{"compound": "O3Zr", "space_group": "#11", "method": "HSE06", "computed VBM–CBM gap [eV]": 5.29}
{"compound": "Ba7Fe2NaNb3O24Ti3", "space_group": "#160", "method": "r2SCAN+U", "heat of formation [eV atom⁻¹]": -3.09}
{"compound": "SmNiH4", "space_group": "Cmcm", "system": "(111) surface, no spin", "method": "r2SCAN", "workfunction [eV]": 3.60}
{"compound": "Cd2SbAs", "space_group": "P212121", "system": "(001) surface", "method": "r2SCAN+rVV10", "IP [eV]": 4.63}
{"compound": "Pd6ScZr", "space_group": "#225", "method": "r2SCAN", "rigidity modulus [GPa]": 83, "Young's modulus E [GPa]": 214}
{"compound": "B5BeGeMg", "space_group": "#64", "method": "MPB, on r2SCAN with the gap of HSE06", "remark": "the shortest wavelength that was tried", "short-wavelength limit of anomalous group-velocity dispersion in a waveguide [nm]": 679}
{"compound": "B2O3 (boron oxide)", "space_group": "#60", "system": "temperature: 300, bands: hse06, carriers: electrons, doping: 19", "method": "derived from HSE06 and from r2SCAN's bands fitted to HSE06's (with spin-orbit coupling)", "computed band gap including spin-orbit coupling [eV]": 10.58, "measured": "B2O3 (phase not stated): band gap = 9.0 eV"}
{"compound": "ScOBr (scandium oxybromide)", "space_group": "#62", "method": "r2SCAN+rVV10", "rigidity modulus [GPa]": 18, "Young's modulus E [GPa]": 45}
{"compound": "S4Si7", "space_group": "#121", "method": "r2SCAN", "total magnetic moment per atom [μB/atom]": 0.00}
{"compound": "MgCu5Cd4", "space_group": "P4/mmm", "method": "r2SCAN, from the optical spectrum", "Drude plasma frequency [eV]": 8.40}
{"compound": "Al2O5Si", "space_group": "#141", "method": "r2SCAN", "remark": "the crystal is unstable", "exothermicity of the reaction with ice [eV per molecule]": 0.39}
{"compound": "AgI2Na", "space_group": "#166", "system": "element: Ag", "method": "r2SCAN+rVV10, harmonic", "r2SCAN frequency of the lowest optical mode at Γ (negative values denote imaginary frequencies) [cm⁻¹]": 50, "largest vibrational wavenumber at the Brillouin-zone centre (r2SCAN, LO shift omitted) [cm⁻¹]": 154, "lowest wavenumber of the cell-doubling phonons calculated with r2SCAN (negative if imaginary) [cm⁻¹]": 28, "most negative vibrational frequency with the r2SCAN meta-GGA (0 if all frequencies are real) [cm⁻¹]": 0, "maximum phonon frequency (r2SCAN) [cm⁻¹]": 185, "average phonon frequency (r2SCAN) [cm⁻¹]": 81}
{"compound": "AuLiSe", "space_group": "#129", "method": "r2SCAN+D4", "total magnetic moment per atom [μB/atom]": 0.00}
{"compound": "B-type scandium oxide", "method": "r2SCAN", "rigidity modulus [GPa]": 85, "Young's modulus E [GPa]": 221, "measured": "Sc2O3 (Ia-3): shear modulus = 90.52 GPa (sonic resonance), Young's modulus = 221 GPa"}
{"compound": "AlSb", "space_group": "F-43m", "method": "an independent-particle absorption spectrum (r2SCAN, shifted to G0W0's gap)", "computed absorption onset relative to the band gap [eV]": 0.50, "birefringence Δn at 589 nm": 0.000, "refractive index at a wavelength of 589 nm": 3.55, "measured": "refractive index = 3.4 (zincblende, 300 K)"}
{"compound": "ScTe2Y", "space_group": "#164", "method": "r2SCAN", "root mean square Fermi velocity [10⁵ m/s]": 4.03, "a-axis plasma energy ħω_p [eV]": 2.83, "plasma frequency along the b axis [eV]": 2.83, "plasma frequency for light polarized along c [eV]": 3.71}